Computed values

Within r2SCAN+D3(BJ)-ATM, Na3Tl2InO6 in C2/m is found to have a cell volume per atom of 12.9 Å3/atom. Within OFR2, ordered Ti3ZnAl0.5In1.5 in I4mm is found to have a cell volume per atom of 16.9 Å3/atom. Within DFT (PBEsol), AgInY2 in P4/mmm is found to have a cell volume per atom of 24.3 Å3/atom. Cu2Zn3 in P-3m1 was studied in rSCAN, where its cell volume per atom equals 14.2 Å3/atom. AgAu2Cu in P4/mmm was studied in DFT (r2SCAN), where its cell volume per atom equals 15.9 Å3/atom. Co2FeIr6Zr3 in C2/m was studied in hybrid DFT (HSE06) (remark: not the ground state; doubtful: the cell isn't fully relaxed), where its cell volume per atom equals 15.3 Å3/atom. AuC2Na in P4/mmm was studied in hybrid DFT (HSE06), where its cell volume per atom equals 18.8 Å3/atom. Within vdW-DF-C09, As3Ga4N in Cm is found to have a cell volume per atom of 20.0 Å3/atom. MoNbW4 in C2/m (under uniaxial strain of +1.5% in the [010] direction) was studied in WC, where its cell volume per atom equals 16.1 Å3/atom. HgPb2Sn2Te5 in Cm was studied in PET-MAD-S 1.6 (machine-learned potential), where its cell volume per atom equals 34.1 Å3/atom. AuPd in P-6m2 was studied in HSE12, where its cell volume per atom equals 16.3 Å3/atom. Within r2SCAN+SOC, Ru2VZn in P4/mmm (at 8 GPa) is found to have a cell volume per atom of 12.9 Å3/atom. Within optB86b-vdW, Mg2O3Sr in Immm is found to have a cell volume per atom of 12.3 Å3/atom. Within PET-MAD-S 1.6 (machine-learned potential), PdTa4 in I4/mmm is found to have a cell volume per atom of 17.4 Å3/atom. Within rVV10, FeHCl6 in C2/m (at 2 GPa) is found to have a cell volume per atom of 19.2 Å3/atom. ReS3SeW in P3m1 was studied in HSE06+D3(BJ), where its cell volume per atom equals 17.0 Å3/atom. Within MS-B86bl, CaCuGaLa in F-43m is found to have a cell volume per atom of 24.9 Å3/atom. Al3Ga3InP7 in R3m was studied in DFT (PBEsol), where its cell volume per atom equals 21.0 Å3/atom. In3Pt2 in C2/m was studied in HSEsol, where its cell volume per atom equals 19.5 Å3/atom. Within rigid-ion Morse (force field), rock salt CaO ((111) biaxial strain, ε = -0.8%) is found to have a cell volume per atom of 13.5 Å3/atom. Experiment gives unstrained CaO (Fm-3m) a volume of 13.92 Å³/atom (298 K, diffraction). Al2S3 in R-3 was studied in DFT (PBEsol), where its cell volume per atom equals 17.5 Å3/atom. Within HSE12s, PbV5 in Cmmm is found to have a cell volume per atom of 14.5 Å3/atom. CaIr6LaTi4 in I4/mmm was studied in hybrid DFT (HSE06), where its cell volume per atom equals 16.7 Å3/atom. ordered Ge0.25Si0.75 in R3m was studied in DFT (PBEsol), where its cell volume per atom equals 20.6 Å3/atom.